First-principles data

Ti4AlC3 in P63/mmc, hexagonal by GGA-PBEsol → ΔEf -0.8 eV atom⁻¹
Li2Co3NbO8 in P63mc, hexagonal by r2SCAN+rVV10 → ΔEf -2.0 eV atom⁻¹
V6CoSi in Pm-3, cubic, no spin by r²SCAN → ΔEf -0.3 eV atom⁻¹
MgNb2O6 in C2/m, monoclinic by r²SCAN → ΔEf -2.9 eV atom⁻¹ [observed: MgNb2O6 (Pbcn): formation enthalpy = -2576 kJ/mol, or -2.966 eV/atom (powder, DSC heat of reaction of MgO with Nb2O5)]
PbUO4 in Pbcm, orthorhombic by r2SCAN+rVV10 → ΔEf -2.7 eV atom⁻¹
BaCrN2 in Cmce, orthorhombic by r²SCAN → ΔEf -1.0 eV atom⁻¹
La2IrCu3 in R-3m, rhombohedral by r²SCAN → ΔEf -0.3 eV atom⁻¹
Dy2CuGe4O12 in P-1, triclinic by r²SCAN → ΔEf -2.3 eV atom⁻¹
Ag8V7ReF48 in R-3 by r²SCAN → ΔEf -2.5 eV atom⁻¹
La3Rh2 in R-3, rhombohedral by r²SCAN → ΔEf -0.7 eV atom⁻¹
TaMn2 Laves phase, no spin by r²SCAN → ΔEf 0.1 eV atom⁻¹ [observed: TaMn2 (P63/mmc): formation enthalpy = -43 kJ/mol (give or take 0.026, by direct synthesis calorimetry)]
AgCuZnSnTe4 in I-4, tetragonal by HSE → ΔEf -0.3 eV atom⁻¹
Li4IrO4 in I4/m, tetragonal by r²SCAN → ΔEf -1.7 eV atom⁻¹
Pb27CoSn8Te36 in Pm, monoclinic by r2SCAN+rVV10 → ΔEf -0.4 eV atom⁻¹
ordered Ta0.25Nb0.75C in Cmmm, orthorhombic by r²SCAN → ΔEf -0.7 eV atom⁻¹
CdSb2 in I4122 by r2SCAN+rVV10 → ΔEf 0.0 eV atom⁻¹
YMnSi in P4/nmm, no spin by r2SCAN+rVV10 → ΔEf -0.4 eV atom⁻¹
Ca2In2O5 in Pnma, orthorhombic by HSE → ΔEf -2.2 eV atom⁻¹
Ga2VO4 in P4122 by r2SCAN+U → ΔEf -2.2 eV atom⁻¹
CuIn3Sb2Te2 in P-4m2, tetragonal by GGA-PBEsol → ΔEf -0.1 eV atom⁻¹
Cu2MgSiTeSe3 in Pmn21 by HSE → ΔEf -0.6 eV atom⁻¹
Mg32SiC15 in Im-3m by r2SCANh → ΔEf 0.2 eV atom⁻¹
Zr3In in Pm-3m by r²SCAN → ΔEf -0.3 eV atom⁻¹
TbPt7Ge2 in I4/mmm by r²SCAN → ΔEf -0.7 eV atom⁻¹